DFT results

CaCu₂GaY in Imm2, No. 44, fixed CaYIr₂Ga cell by r2SCAN => nearest-neighbor distance averaged over all atoms 2.719 Å, ⟨d⟩ from the Cu site to its 10 NNs 2.883 Å
PbSn₄ in P3̄m1, No. 164, fixed In₄Pb cell by HSE06 => DOS within ~0.2 eV of E_F 0.476 states/eV per atom
Ba₂Cd₂Cu₂Te₅ in P1, No. 1, P1 site ordering, fraction of unlike pairs = 59% by SevenNet-l3i5 (machine-learned potential) => mean atomic volume 32.6 Å³ per atom
La₄N₄NiPd in Cmmm, No. 65, ε_biax = +3.6% in the (001) plane, all other strains zero by r2SCAN (remark: doubtful: the k-mesh, or the interpolation on it, may be too coarse) => DOS within ~0.2 eV of E_F 0.170 states/eV per atom
GeIrV in P4̄2m, No. 111 by r2SCAN => single-crystal elastic constant C33 263.7 GPa, single-crystal elastic constant C44 78.43 GPa, Poisson's ratio (Voigt–Reuss–Hill average) 0.338, polycrystalline longitudinal sound velocity 5.228 km/s, S-wave velocity of the polycrystalline material 2.587 km/s, elastic-constant Debye temperature T_D 339.7 K
Mg₆SeTe₅ in C2/m, No. 12, [010] axis strained uniaxially by -2.4% by WC => hole effective mass (harmonic mean over directions) 0.302 m0, elastic strain energy 3.904 meV per atom, σ_uniaxial (tensile > 0) -2.073 GPa
C₁₂H₁₆Cl₂CuN₄O₂ in P1̄, No. 2 by optPBE-vdW => total magnetic moment per atom 0.03 μ_B/atom
BaSnCuSe3 in P21/m, +2% biaxial strain in the (010) plane, other dimensions held by r2SCAN => DOS within ~0.4 eV of E_F 0.479 states/eV per atom, elastic strain energy 5.145 meV per atom, direction-averaged in-plane stress σ_ip (positive for tension) 1.378 GPa
As₃Hf₈Ir₄P in Cm, No. 8 by PET-OMat-S (machine-learned potential) (remark: without LO-TO splitting) => highest Γ-point phonon frequency 296 cm⁻¹
C₇H₁₀O₅ in P1, No. 1 by evGW@r2SCAN => theoretical minimum direct band gap 9.203 eV
BrCl₄InK₄ in Cm, No. 8, biaxially strained by -1.2% in the (001) plane by AM05 => theoretical minimum direct band gap 3.268 eV
CoFe in C2/m, No. 12 by SevenNet-0 (machine-learned potential) => mean atomic volume 11.2 Å³ per atom; vs measured: CoFe (Pm-3m): volume 11.66 Å³/atom (diffraction)
BaO₃Ru in P2₁/m, No. 11 by HSE06 => calculated density 6.921 g/cc, nearest-neighbor distance averaged over all atoms 2.062 Å, a 6.440 Å, lattice parameter b 3.233 Å, cell length c 6.845 Å, lattice angle β of the conventional cell 105.4 °
BrCsF₆ in R3̄m, No. 166, fixed CsClF₆ cell by r2SCAN => theoretical minimum direct band gap 4.207 eV
Ir4Pt5 in I4/mmm by rVV10 => DOS within ~0.2 eV of E_F 1.422 states/eV per atom
Al₈Cu₃Ir in Pm3̄m, No. 221 by r2SCAN+SOC => DOS within ~0.4 eV of E_F 0.382 states/eV per atom
C₃Ca₂ in Pnnm, No. 58 by HSE06 => mean atomic volume 17.2 Å³ per atom
CoGa₅Lu in P4/mmm, No. 123 by LAK => DOS within ~0.2 eV of E_F 0.246 states/eV per atom
RbNaMgCdBi2 in Pmm2 by MACE-MPA-0 (machine-learned potential) => incompressibility 17 GPa
Cd₄HgS₂Te₃ in Cm, No. 8 by Stillinger-Weber (force field) => mean atomic volume 30.0 Å³ per atom
MgBeHg2Te4 in P3m1 by PBEsol+D3(BJ) (remark: doubtful: the gap is so narrow that the bands may be inverted) => conduction-band effective mass 0.04 m0
In4SiO8 in C2/m by PBEsol => conduction-band effective mass 0.23 m0
AgAlCd₂Se₄ in P1, No. 1, P1 site ordering, fraction of unlike pairs = 50% by PET-OMat-S (machine-learned potential) => ΔE_f -0.58 eV/atom
Ag₄Al₅Cu in P4/mmm, No. 123 by PBEsol (remark: doubtful: two programs disagree under PBEsol) => optical constant n at 193 nm 0.880
C₂H₄N₂O₂ in P2₁/c, No. 14 by HSE06+D3 => theoretical minimum direct band gap 4.947 eV, hole effective mass (harmonic mean over directions) 2.469 m0
Cu₆HfY₂ in P6/mmm, No. 191 by AM05 (remark: doubtful: it includes the strain energy of another functional's geometry) => ΔE_f -0.10 eV/atom
Hf₂IrRu in Fm3̄m, No. 225 by r2SCAN+rVV10 => DOS within ~0.2 eV of E_F 0.831 states/eV per atom, Fermi-surface average of v_F 4.169 10⁵ m/s
Co₂Ga₃Ni in P4/mmm, No. 123, biaxially strained by -1.5% in the (001) plane by r2SCAN => DOS within ~0.2 eV of E_F 0.377 states/eV per atom, elastic strain energy 1.187 meV per atom, direction-averaged in-plane stress σ_ip (positive for tension) -1.569 GPa
Al₂Cd₂S₄Se in P3̄m1, No. 164 by PET-OMat-S+D3(BJ) (machine-learned potential) => ΔE_f -0.84 eV/atom
ilmenite-type O₃SiZn in R3̄, No. 148, [0001] axis strained uniaxially by +3.6% by rigid-ion Morse (force field) => elastic strain energy 12.29 meV per atom, σ_uniaxial (tensile > 0) 11.86 GPa
Hf2NbSn in Cmcm by HISS => mean atomic volume 20.4 Å³ per atom
Ba₂O₅W in Pnma, No. 62, biaxially strained by +0.5% in the (001) plane by r2SCAN => mean atomic volume 15.5 Å³ per atom